When ZrTiCoPd [No. 99] is calculated with DFT (r2SCAN), the calculated band gap is 0.0 eV.
We ran hybrid DFT (HSE06) on NaZnGaF₆ [No. 163] and found that its calculated band gap is 7.5 eV.
We ran hybrid DFT (HSE06) on Ag₂Co₃F₈ [No. 12] and found that its calculated band gap is 3.2 eV.
We ran r²SCAN+rVV10 on C₁₂H₁₄O₆ [No. 14] and found that its calculated band gap is 2.4 eV.
When Rb₂KTl₃Br₆ [No. 12] is calculated with hybrid DFT (HSE06), the calculated band gap is 4.1 eV.
We ran hybrid DFT (HSE06) on RbSr₂IrO₅ [No. 71] and found that its calculated band gap is 1.4 eV.
We ran hybrid DFT (HSE06) on Na₃LiU₃Se₈ [No. 166] and found that its calculated band gap is 2.2 eV.
When SnB₂O₃F₂ [No. 157] is calculated with GW (G0W0@r²SCAN), the calculated band gap is 7.3 eV. Experiment gives it a band gap of 5.1 eV (powder, UV-vis reflectance).
When TlLuP₂S₆ [No. 4] is calculated with hybrid DFT (HSE06), the calculated band gap is 3.1 eV.
We ran hybrid DFT (HSE06) on CeMnO(AsO₄) [No. 15] and found that its calculated band gap is 2.0 eV.
When BaLa₂NbN₄ [No. 63] is calculated with DFT (r2SCAN), the calculated band gap is 0.0 eV.
When Sr₂Cr₃O₈ [No. 2] is calculated with hybrid DFT (HSE06), the calculated band gap is 2.1 eV.